Computed values

hexagonal Laves phase YOs2
functional: LDA
formation energy: -0.29 eV per atom
experiment: formation enthalpy -74.4 kJ/mol, or -0.257 eV/atom (powder, direct synthesis calorimetry at 1473 K)